| compound | space group | case | functional | remark | result | measured |
|---|---|---|---|---|---|---|
| BaYMn4P4 | P4/mmm, tetragonal | Sb-for-P substitution (SbP) (4-fold site), substitution level 1/16 | r²SCAN | - | energy of substitution 1.59 eV | - |
| orthorhombic-I HfO2 | - | - | GW (G0W0@PBEsol) | - | calculated E_g 5.82 eV | HfO2 (P21/c): band gap = 5.9 eV |
| calciotantite (CaTa4O11) | - | vanadium-for-Ta substitution (site 2 of 2), substitution level 1/8 | HSE06 | - | energy of substitution 2.86 eV | - |
| LiNbOsSn | F-43m, cubic | - | PET-MAD-S 1.6 (machine-learned potential) | - | isotropic shear modulus μ (Hill approximation) 57.37 GPa; Hill Young's modulus E_H 154.1 GPa; elastic stiffness coefficient c11 216.4 GPa; elastic stiffness coefficient c12 137.4 GPa; elastic stiffness coefficient c44 73.68 GPa; Hill-averaged Poisson ratio 0.343 | - |
| Ba2NiO4(001) slab | I4/mmm, tetragonal | 12.9-Å-thick slab | r²SCAN | - | electronic density of states near the Fermi level (within about 0.2 eV) 0.917 states/eV per atom | - |
| LaAgOSe | P4/nmm, tetragonal | - | r²SCAN | - | calculated lowest direct bandgap 1.674 eV | - |
| Pt5Al(10-10) slab | P-62m, hexagonal | 4.1-Å-thick slab | r²SCAN | - | electronic density of states near the Fermi level (within about 0.2 eV) 1.462 states/eV per atom | - |
| RuCo3Ge3Si | R3, rhombohedral | neutral Ge-on-Ru antisite (GeRu), 32-atom cell, μ_i = μ_i(pure element) | rVV10 | doubtful: it includes the strain energy of another functional's geometry | formation enthalpy 3.36 eV | - |